Calculated properties

Calculations on BaAg2TiF8 [P2/m] (+0.75% biaxial strain in the (100) plane) with B3PW91 yield a theoretical band gap of 3.97 eV.
Calculations on intermetallic Pd3Pt2AuIn6 [Immm] with HSE06 yield a theoretical band gap of 0.00 eV.
With HISS+SOC, we obtain for Mo2ReSSe5 [Cm] (-2.4% isotropic strain within the (001) plane) a theoretical band gap of 0.00 eV.
With r2SCAN, we obtain for MgSc3N [Pm-3m] a theoretical band gap of 0.00 eV.
Calculations on LuCuO2 [R-3m] with HSE06 yield a theoretical band gap of 3.85 eV.
With HSE06, we obtain for CdPbS2 (cadmium lead sulfide) [R3m] (using the CdHgS2 cell parameters) a theoretical band gap of 1.45 eV.
Calculations on Sc6Al2CN [Fm-3m] (+2.4% strain along [111], no Poisson relaxation) with MS1 yield a theoretical band gap of 0.00 eV.
Calculations on Zn2Ge2P3Sb [C2] (-1.2% strain applied along the [010] axis) with HSE06 yield a theoretical band gap of 1.43 eV.
With HSE06+D3(BJ), we obtain for TiZr3SSe7 [P3m1] a theoretical band gap of 0.42 eV.
Calculations on Ga5N2PAs2 [Cm] with r2SCAN yield a theoretical band gap of 0.37 eV.
Calculations on nitrous oxide [Pnma] (at 2 GPa) with evGW0@PBEsol yield a theoretical band gap of 10.65 eV.
With AM05, we obtain for YZrPd2 [Amm2] a theoretical band gap of 0.00 eV.
Calculations on Cs3RbBr4 [Cmmm] (+3% uniaxial strain along [001]) with PBEsol yield a theoretical band gap of 4.23 eV.
With PBEsol, we obtain for MgBi4O8 [P-1] (-1% biaxial strain in the (001) plane) a theoretical band gap of 0.69 eV.
Calculations on CsPdO6Br [P312] with HSE06 yield a theoretical band gap of 3.17 eV.
Calculations on nickel disilicide [Pnnm] with r²SCAN+rVV10 yield a theoretical band gap of 0.00 eV.
Calculations on VCoSi (vanadium cobalt silicide) [F-43m] (+0.8% isotropic strain within the (001) plane) with HSE06 yield a theoretical band gap of 1.35 eV.
With r2SCAN, we obtain for RbScO2 (rubidium scandium oxide) [P4/nmm] a theoretical band gap of 4.11 eV.
With rMS-RPBEl, we obtain for alpha-ThSi2-type lanthanum disilicide a theoretical band gap of 0.00 eV. In the lab, it shows a band gap of 0 eV (a metal, no gap).
With r²SCAN+D3(BJ), we obtain for hcp Cd [P63/mmc] a theoretical band gap of 0.00 eV. As measured, Cd (P63/mmc) has a band gap of 0 eV (a metal, no gap).
With MS-B86bl, we obtain for tantalum [Im-3m] (-1.5% isotropic strain within the (111) plane) a theoretical band gap of 0.00 eV. Measurements on unstrained Ta (Im-3m) find a band gap of 0 eV (a metal, no gap).
Calculations on intermetallic Nb2MoW [Imm2] with r²SCAN+rVV10 yield a theoretical band gap of 0.00 eV.
Calculations on tin disulfide [R-3m] (+0.8% isotropic strain within the (0001) plane) with HSE06+D3(BJ) yield a theoretical band gap of 2.06 eV. In the lab, unstrained SnS2 (P-3m1) shows a band gap of 2.2 eV (298 K, direct).
With HSE06, we obtain for TaNbAu2 [P4/mmm] (on the lattice of TaNbPd2) a theoretical band gap of 0.00 eV.